Calculated properties

| Compound | Space group | Method | Average volume per atom [Å³ per atom] | experiment |
|---|---|---|---|---|
| La5V2O12 | C2 | r2SCAN+U | 15.1 | - |
| Y2MgGe2 | Cmmm | r2SCAN | 23.3 | - |
| LiNd₅S₈ | I4̄ | HSE06 | 22.2 | - |
| Ba5Ir2 | C2/c | r2SCAN | 38.1 | - |
| CoSi₃P₃ | P2₁ | r2SCAN+rVV10 | 15.2 | - |
| PrTaO4 | P21/c | r2SCAN+rVV10 | 13.3 | - |
| HfZr2O | Pnna | r2SCAN | 17.8 | - |
| NbW | Cmmm | r2SCAN | 16.8 | - |
| CaBi₂Se₄ | R3̄m | HSE06 | 30.4 | - |
| YCuSi | P63/mmc | PBEsol | 18.0 | volume = 18.49 Å³/atom (diffraction) |
| K2ZnSe2 | Ibam | r2SCAN | 29.4 | - |
| ordered TlTe₀.₅S₁.₅ | Pnma | r2SCAN | 28.8 | volume = 27.41 Å³/atom (293 K, diffraction) |
| Ti₅AgSn₃ | P6₃/mcm | r2SCAN+rVV10 | 18.3 | - |
| K₂Zn₂O₃ | P2₁/c | r2SCAN | 14.8 | - |
| Pr₂Zn | I4/mmm | r2SCAN | 29.2 | - |
| Ca₂NiB | P6̄m2 | r2SCAN | 19.4 | - |
| NaInSb | C2/m | r2SCAN | 31.9 | - |
| ScCu4Ag | F-43m | r2SCAN | 13.9 | - |
| K₆HgS₄ | P6₃mc | r2SCAN+rVV10 | 29.6 | volume = 29.95 Å³/atom (diffraction) |
| Mg8NbPd40Sb7 | I4/mmm | r2SCAN | 16.8 | - |
| Ti2GeO6 | Ibam | r2SCAN+rVV10 | 15.8 | - |
| Rb₂Ca₂Si₂O₇ | P3̄1m | r2SCAN+rVV10 | 13.8 | - |
| Sc₄PS₂ | Cmcm | r2SCAN+rVV10 | 18.5 | - |
| TiZnGa₂ | P4/mmm | r2SCAN+rVV10 | 14.7 | - |